Hf3Al in Pm-3n, cubic, at the lattice parameters of Nb3Al by r2SCAN -> incompressibility 191 GPa
Mg2Si2SbPAs2 in C2 by PET-OMAD-S (machine-learned potential) -> incompressibility 59 GPa
MoPt2Co in Cmcm, orthorhombic by MACE-MPA-0 (machine-learned potential) -> incompressibility 270 GPa
SnSi4C5 in P3m1, trigonal by GFN1-xTB (tight binding) -> incompressibility 199 GPa
CaYLi2Ga2 in P-3m1, trigonal by PET-OMat-S (machine-learned potential) -> incompressibility 33 GPa
Ti3Al in Pm-3n, cubic by r2SCAN -> incompressibility 117 GPa [expt.: Ti3Al (P63/mmc): bulk modulus 113 GPa]
Ca2AgPt3 in R-3m, rhombohedral by MACE-MPA-0 (machine-learned potential) -> incompressibility 99 GPa
BaAuO2 in Cmmm, orthorhombic by SevenNet-0 (machine-learned potential) -> incompressibility 69 GPa
BaZnBiH in P3m1, trigonal by PBEsol -> incompressibility 42 GPa
Ti5Ta4Pt in P4/mmm by MACE-MPA-0 (machine-learned potential) -> incompressibility 141 GPa
Hg3Sn2Se2Te3 in C2/m, monoclinic by PBEsol -> incompressibility 54 GPa
BeMnO2 in I-42d, tetragonal by PBEsol (remark: not the ground state) -> incompressibility 166 GPa